| formula | symmetry | observed | theory | volume per atom [Å3/atom] |
|---|---|---|---|---|
| Rb₄PuO₅ | I4 | - | r²SCAN | 20.9 |
| Hf₄Fe₂Ga₅ | P2/m | - | r²SCAN | 17.1 |
| Rb₅HCl₄ | Immm | - | r2SCAN+rVV10 | 33.7 |
| Zr₅Si₃Sb | P6₃/mcm | - | r²SCAN | 19.6 |
| Zr₃P₂ | Pnma | - | r²SCAN | 18.8 |
| PdAu₁₄Ga | Amm2 | - | r²SCAN | 17.2 |
| TiNbO4 | P21/c | - | r2SCAN+U | 11.4 |
| HfTi5In2 | I4/mmm | - | r²SCAN | 18.9 |
| ZrMnAl₂ | Cmcm | - | r²SCAN | 17.0 |
| YPt2Cu2 | I4/mmm | - | r²SCAN | 17.2 |
| Sc₃Zr₃MnBi₂ | P6̄2m | - | r²SCAN | 23.4 |
| lanthanum monophosphide | P6₃/mmc | LaP (Fm-3m): volume 27.18 Å³/atom (diffraction) | r2SCAN+rVV10 | 27.3 |
| Cu₂InSe₂S | Cc | - | r²SCAN | 21.9 |
| Nb₂MoCo | P4/mmm | - | r²SCAN | 15.7 |
| Cu3Au4Al | I4/mmm | - | r²SCAN | 14.8 |
| C10H5F4MnO2 | P-1 | volume 12.01 Å³/atom (293 K, diffraction) | r2SCAN+rVV10 | 10.6 |
| Zr₅AlPb₂ | I4/mcm | - | r²SCAN | 22.4 |
| RbOH | Cmc21 | - | r²SCAN | 15.7 |
| Ba₄UPu₃O₁₂ | P1̄ | - | r2SCAN+U | 17.1 |
| CrFe₂Rh₂ | C2/c | - | r²SCAN | 13.2 |
| tribarium diantimonide | R3̄c | - | r2SCAN+rVV10 | 51.2 |
| ZrNbMo₁₄ | Cmmm | - | r²SCAN | 16.1 |
| La₃RuSi₃ | C2/m | - | r²SCAN | 23.8 |
| Hf2SiP3 | P-4m2 | - | r²SCAN | 16.4 |
| Ba3Mg4Sn4 | Immm | - | r²SCAN | 30.8 |
| KAuI₃ | P2₁/c | volume 39.01 Å³/atom (diffraction) | r2SCAN+rVV10 | 37.7 |
| Au₈Zn | Immm | - | r²SCAN | 17.2 |
| LiAg₃HfS₄ | P4̄3m | - | r²SCAN | 24.1 |
| Hg2IBr3 | Pmm2 | - | r2SCAN+rVV10 | 34.3 |
| Na₃Co(CO₃)₂Cl | Fd3̄ | volume 13.18 Å³/atom (123 K, diffraction) | r2SCAN+U | 13.1 |
| VFeNiRh | Pmmm | - | r²SCAN | 12.3 |
| HfCu₄In | F4̄3m | - | r²SCAN | 14.4 |